| Formula | Symmetry | System | Functional | Remark | net magnetic moment μ [μ_B/atom] | experimental value |
|---|---|---|---|---|---|---|
| Ru13Sn3 | Pm-3m | on the lattice of Fe13Sn3 | DFT (r2SCAN) | - | 0.8 | - |
| CuGeF6 | R-3 | cell parameters taken from CuSiF6 | WC | - | 0.1 | - |
| MoBr4 | C2/m | +1.6% uniaxial strain along [001], other dimensions held | hybrid DFT (HSE06) | - | 0.2 | - |
| FePd5 | R32 | - | DFT (r2SCAN) | - | 0.8 | - |
| PtCo3Ga4 | R3 | spins ferromagnetic | DFT (PBEsol) | - | 0.1 | - |
| Fe2TeS6 | P4_2/mnm | under 15 GPa | DFT (r2SCAN) | - | 0.4 | - |
| Bi2MnAlO6 | P4/mmm | - | PBEsol+SOC | - | 0.4 | - |
| MnFeCo3PtNi2 | P2/m | +3.6% (001) biaxial strain, out-of-plane dimension fixed | HSE12 | - | 1.9 | - |
| Cr3Ge | Fm-3m | +1% (111) biaxial strain, out-of-plane dimension fixed | hybrid DFT (HSE06) | - | 0.5 | - |
| Eu2MnH6 | P-3m1 | on the lattice of Eu2MgH6 | DFT (r2SCAN) | - | 2.1 | - |
| ScBi3Ru2O9 | C2/m | under 15 GPa | DFT (PBEsol) | - | 0.1 | - |
| Cr5Ir | P4/mmm | - | SCAN+rVV10 | doubtful | 0.5 | - |
| CoNi3 | I4/mmm | - | DFT-LDA | - | 0.9 | CoNi3 (alloy, Fm-3m): saturation moment per atom 0.9625 μB (magnetic induction) |
| rutile VO2 | P4_2/mnm | +4.5% [001]/[100] shear strain | DFT-LDA | - | 0.3 | - |
| Sr2CoPt3Si4 | P-4m2 | - | r2SCAN+SOC | - | 0.1 | - |
| Nb3CrC2N2 | P3m1 | - | DFT (r2SCAN) | - | 0.3 | - |
| Fe14CoGa | Cmmm | - | optPBE-vdW | - | 2.1 | - |
| Fe6CN2 | P-31m | under 15 GPa | DFT (r2SCAN) | - | 1.6 | - |
| CoAg3Ti3Al | C222 | - | DFT (PBEsol) | - | 0.2 | - |
| Fe2Si | P-62m | - | PBEsol+SOC | - | 1.3 | - |
| Mn3Ga | P63/mmc | at 6 GPa | rMGGAC | not the ground state; doubtful: the cells may be in different spin or electronic states, so their differences needn't come from the stated change | 1.8 | Mn3Ga (D0_22, I4/mmm) at ambient pressure: saturation moment per atom 0.1 μB |
| VOF | P41212 | - | DFT-LDA | - | 0.7 | - |
| PrNiSi | P4/nmm | - | PBEsol+SOC | - | 0.8 | - |
| NbCo4Pt | F-43m | - | GAM | - | 1.0 | - |
| Co4Pt3Ni3 | P3m1 | - | DFT (PBEsol) | - | 1.0 | - |
| Sr2MnNbO6 | Fm-3m | started as Fm-3m | LAK | - | 0.4 | - |
| UAsTe | I4/mmm | - | DFT-LDA | - | 0.6 | saturation moment per atom 0.43 μB (magnetization) |
| Mo2CoGe | F-43m | - | TASK | - | 0.4 | - |
| Mn2Mg5Ga | Pbam | - | DFT (PBEsol) | - | 0.8 | - |
| MnAl | Pm-3m | +1.5% [111] uniaxial strain, lateral dimensions fixed | hybrid DFT (HSE06) | - | 1.7 | - |
| ZrScTi2V2Ru2 | P-4m2 | - | DFT (r2SCAN) | - | 0.0 | - |
| KNdO2 | R-3m | - | DFT (PBEsol) | - | 0.8 | - |